Compound, Symmetry, System, Theory, Remark, Result, expt.
CaH4Mg, #123, -, PBE, -, DOS near EF (about ±0.2 eV) 0.049 states/eV per atom; c11 85.25 GPa; c12 38.45 GPa; c13 12.63 GPa; c33 125.2 GPa; c44 -22.30 GPa, -
Zr2S3Se, -, sheet, LDA, -, electron affinity χ 6.00 eV, -
Cu2TlSe2, I4/mmm, on the lattice of Ag2TlSe2, vdW-DF-cx, -, calculated energy band gap 0.00 eV, -
CoCu2F14Zr2, #12, -, PBE+U, -, largest local spin magnetic moment μ_spin 2.810 μB, -
Ga2In3NSb4, #160, -, PBE+D4, -, DOS near EF (about ±0.2 eV) 0.142 states/eV per atom, -
GeO8SiZr2, #82, uniaxially strained by -3% along [100], LDA, -, lattice constant c 10.49 Å; density 5.809 g/cc; mean NN distance 1.772 Å; shortest Zr nearest-neighbour distance 2.080 Å; longest Zr bond length in the first coordination shell 2.315 Å; ⟨ε⊥⟩ 1.036 %, -
Fe2NiPt, #47, -, PBEsol, -, E_f -0.13 eV atom⁻¹, -
IrO8Ru3, #12, -0.75% (001) biaxial strain, BLYP, -, atomic volume 11.1 Å^3/atom, -
CHf4N3, #221, at 7.5 GPa, PBEsol, doubtful, θD from the mean sound velocity 553.6 K, -
wurtzite indium nitride, -, -, GFN1-xTB (tight binding), -, "c44 22.84 GPa; Poisson's ratio (Hill) 0.335; hardness (Vickers, empirical estimate) 4.313 GPa; polycrystalline P-wave velocity 4.326 km/s; vt (polycrystal) 2.156 km/s; θD from the mean sound velocity 277.9 K", "Vickers hardness = 11.2 GPa, Debye temperature = 660 K (calorimetric, fit over narrow temperature range, heat capacity Debye fit); InN (P63mc): C44 = 55 GPa (film, grazing-incidence inelastic x-ray scattering)"
SnSbBr, P3m1, -, r2SCAN, -, calculated energy band gap 0.00 eV, -
InN3Sc2, #139, -1.5% (001) biaxial strain, PBE, -, a-axis lattice constant 3.187 Å; lattice constant c 14.00 Å; density 5.761 g/cc; mean NN distance 2.239 Å; shortest In nearest-neighbour distance 2.254 Å; longest In bond length in the first coordination shell 2.409 Å, -
SSe3TaW, #156, -, PBE+D3(BJ), -, a-axis lattice constant 3.317 Å; lattice constant c 12.53 Å; density 8.816 g/cc; mean NN distance 2.523 Å; shortest W nearest-neighbour distance 2.434 Å; longest W bond length in the first coordination shell 2.550 Å, -
Cs2AuYI6, P4/mmm, -, PBEsol, doubtful: it includes the strain energy of another functional's geometry, E_f -1.46 eV atom⁻¹, -
HfO8V3, #6, -, PBE0, -, largest local spin magnetic moment μ_spin 0.792 μB, -
hafnium silicate (HfSiO4), #65, -, PBEsol, -, mh* (harmonic average over directions) 1.690 m_e, -
CNb3Ni2Ta, #227, -, PBE, -, largest local spin magnetic moment μ_spin 0.000 μB, -
La6ZnSnC2, P4/mmm, on the lattice of La6ZnGeC2, PBEsol, -, mean NN distance 2.751 Å; average distance from the Sn site to its 12 nearest neighbors 3.622 Å, -
HfSSe3Sn, #156, +1% (0001) biaxial strain, TPSS, -, mh* (harmonic average over directions) 0.284 m_e, -
NaIF2, R-3m, -, SevenNet-0 (machine-learned potential), -, atomic volume 22.6 Å^3/atom, -
SnSi3, Pmn21, -, LDA, -, calculated energy band gap 0.18 eV, -
Cd2Pt, #225, -, PBEsol, -, atomic volume 21.2 Å^3/atom, -
CHfNZr, #10, "ordered, space group P2/m, 25% unlike pairs", TPSS, doubtful: it includes the strain energy of another functional's geometry, E_f -1.52 eV atom⁻¹, -
CdFeO2, #123, -, PBEsol, -, magnetic moment 0.77 μ_B/atom, -
YGa3N4, Pmmm, on the lattice of YSc3N4, PBEsol, -, mean NN distance 2.223 Å; average distance from the Ga site to its 6 nearest neighbors 2.265 Å, -
Si2GeSn, P3m1, +2.25% uniaxial strain along [11-20], PET-OMAD-S (machine-learned potential), -, strain energy Es 3.304 meV/atom; σ_uniaxial (tensile > 0) 1.965 GPa, -
FeNi9Pt2, #123, -, PBEsol, -, magnetic moment 0.81 μ_B/atom, -
HfMoN2, P-3m1, P-3m1 order with 25% unlike pairs, PET-OMat-S (machine-learned potential), -, total energy with respect to the P3m1-ordered phase 0.116 meV/atom, -
Ag5Cd3, #6, -, SevenNet-0 (machine-learned potential), -, bulk modulus K 77 GPa, -
SSe3Sn7Te3, #8, -, PET-OMat-S (machine-learned potential), -, E_f -0.36 eV atom⁻¹, -
Al2GaInO6, #8, -, PBEsol, -, a-axis lattice constant 12.44 Å; b-axis length 3.083 Å; lattice constant c 5.838 Å; density 5.083 g/cc; mean NN distance 1.827 Å; β (conventional cell) 102.6 °, -
Cu8HfSc3, #160, -, LDA, -, atomic volume 13.9 Å^3/atom, -